PtS2 (P-3m1), sheet, 1 layer by hybrid DFT (HSE06) → electron affinity 4.37 eV
Cd2SnO4 (Pbam), (010) surface, 10.0 Å film by HSE06@PBE → electron affinity 5.15 eV
Pb3STe2 (I4/mmm), (100) surface, 4.5 Å film by r2SCANh → electron affinity 3.30 eV
Cs₄PBr(112̄0) (R3̄m, no. 166), 6.2 Å slab by DFT (PBE) → electron affinity 1.64 eV
beta-Si₃N₄(0001) (P6₃/m, no. 176), 7.3 Å slab by DFT (PBEsol) → electron affinity 3.88 eV; vs measured: Si3N4 (amorphous): electron affinity 2.1 eV
InGaS2 (P3m1), sheet, 2 layers by hybrid DFT (HSE06) (remark: doubtful) → electron affinity 4.42 eV
rock-salt RbCl (Fm-3m), (001) surface, 19.6 Å film by PBE+D3 → electron affinity 1.17 eV; vs measured: RbCl (Fm-3m): electron affinity 0.5 eV (film, photoelectric yield with synchrotron radiation)
Ga6PAs5 (Cm), (010) surface, 18.2 Å film by HSE06@PBE → electron affinity 3.82 eV
B2 KCl (Pm-3m), (110) surface, 13.2 Å film by r2SCAN+D4 → electron affinity 0.73 eV; vs measured: KCl (Fm-3m): electron affinity 0.413 eV
Mo₃S₄Te₂, neutral Vac(S) defect (site 1 of 4) in a sheet, 27-site supercell by DFT (LDA) (remark: doubtful) → electron affinity 4.10 eV
ZnS2 (Pa-3), (001) surface, 9.0 Å film by PW91 → electron affinity 3.75 eV
MgF2 (Pa-3), (001) surface, 10.0 Å film by r2SCAN+D4 → electron affinity 2.41 eV